Simulation summary

According to HSE06, VTaNb [Imma] (shear strain of +4.5% between the [100] and [001] directions) has a calculated band gap of 0.0 eV.
According to mBEEF, PbSnK4Se2Te2 [Pm] has a calculated band gap of 1.1 eV.
According to LC-ωPBE, NaSnBr3 (sodium tin bromide) [Cmc21] (+1% isotropic strain within the (010) plane) has a calculated band gap of 7.4 eV.
At the HSE12+SOC level, CuIrHf [Cmcm] (+0.8% isotropic strain within the (010) plane) shows a calculated band gap of 0.0 eV.
At the HSE06 level, ZnAu3 [P4/mmm] shows a calculated band gap of 0.0 eV.
According to HSE03, AlTa3C [Cmcm] (lattice parameters set to Ta3GaC values) has a calculated band gap of 0.0 eV.
At the PBEsol level, NiGe (nickel germanide) [P213] (lattice parameters set to RhGe values) shows a calculated band gap of 0.0 eV.
At the rVV10 level, GaTaSCl4 [C2] shows a calculated band gap of 2.2 eV.
At the HSEsol level, InAgTiMg [P4mm] shows a calculated band gap of 0.0 eV.
At the HSE06 level, Sn2YZn [P4/mmm] (lattice parameters set to MgYSn2 values) shows a calculated band gap of 0.0 eV.
According to HSE06, InSc3N4 [Cmmm] has a calculated band gap of 1.9 eV.
At the TASK level, CdMg3SSeTe2 [Cm] (at p = 3 GPa) shows a calculated band gap of 3.3 eV.
According to DD-r2SCANH, Sc2NiSiO6 [R-3] has a calculated band gap of 6.2 eV.
According to vdW-DF2, Ti3C2Si [P63/mmc] has a calculated band gap of 0.0 eV. Experimentally, Ti3C2Si (P63/mmc) has a band gap of 0 eV (a metal, no gap).
At the r2SCAN level, LiBa4CuC2O10 [I-42m] (+1.5% uniaxial strain along [100], other dimensions held) shows a calculated band gap of 1.4 eV.
According to M08-HX, Li2KAs [R3m] has a calculated band gap of 2.2 eV.